{"compound": "TiS3", "space_group": "P21/m", "method": "rVV10", "E_f [eV/atom]": -1.03}
{"compound": "β-K3AlF6", "method": "B3LYP", "E_f [eV/atom]": -3.45, "lab value": "K3AlF6 (I41/a): formation enthalpy = -3.4804 eV/atom"}
{"compound": "antiferroelectric KCN", "method": "revPBE+D3", "E_f [eV/atom]": -0.31, "lab value": "KCN (Fm-3m): formation enthalpy = -113 kJ/mol (298 K)"}
{"compound": "rock-salt RbF", "method": "r²SCAN", "E_f [eV/atom]": -2.87, "lab value": "formation enthalpy = -557.7 kJ/mol, or -2.89 eV/atom (298 K)"}
{"compound": "CsYHgSe3", "space_group": "Cmcm", "method": "r2SCAN+D4", "E_f [eV/atom]": -1.45}
{"compound": "NiTa2O6", "space_group": "P42/mnm", "method": "vdW-DF3-opt2", "E_f [eV/atom]": -2.54}
{"compound": "nickelphosphide (Ni3P)", "method": "MACE-MPA-0 (a learned potential that was trained on PBE), at its own relaxed structure and not DFT's", "E_f [eV/atom]": -0.45, "lab value": "formation enthalpy = -192 kJ/mol, or -0.497 eV per atom (give or take 0.021, interpolated from the trend with composition, by direct drop calorimetry)"}
{"compound": "Pd3Si", "space_group": "Pnma", "method": "optB88-vdW", "E_f [eV/atom]": -0.55, "lab value": "formation enthalpy = -253 kJ/mol (298 K)"}
{"compound": "SrC2-I", "method": "r2SCAN+rVV10", "E_f [eV/atom]": -0.14, "lab value": "formation enthalpy = -84 kJ/mol, or -0.29 eV/atom (tetragonal)"}
{"compound": "vacancy-ordered double perovskite Cs2TeI6", "method": "rVV10", "E_f [eV/atom]": -0.84}
{"compound": "rock-salt BaTe", "space_group": "Fm-3m", "method": "AM05", "E_f [eV/atom]": -1.77, "lab value": "formation enthalpy = -269.6 kJ/mol, or -1.397 eV/atom"}
{"compound": "orthorhombic Cs2SO4", "method": "PET-OMATPES (a learned potential that was trained on r2SCAN), at its own relaxed structure and not DFT's", "E_f [eV/atom]": -2.03, "lab value": "formation enthalpy = -1443 kJ/mol (orthorhombic)"}
{"compound": "rock-salt ScN", "space_group": "Fm-3m", "method": "optB88-vdW", "E_f [eV/atom]": -2.19, "lab value": "formation enthalpy = -75 kcal/mol (298 K)"}
{"compound": "AuI", "space_group": "P4_2/ncm", "method": "r²SCAN", "E_f [eV/atom]": -0.06, "lab value": "formation enthalpy = 0.8 kJ/mol (298 K)"}
{"compound": "LBO (LiB3O5)", "space_group": "Pna2_1", "method": "GGA-PBE", "E_f [eV/atom]": -2.41, "lab value": "formation enthalpy = -2335.9 kJ/mol, or -2.69 eV/atom (orthorhombic, 298 K)"}
{"compound": "ErAu2", "space_group": "I4/mmm", "method": "GGA-PBEsol", "E_f [eV/atom]": -0.91}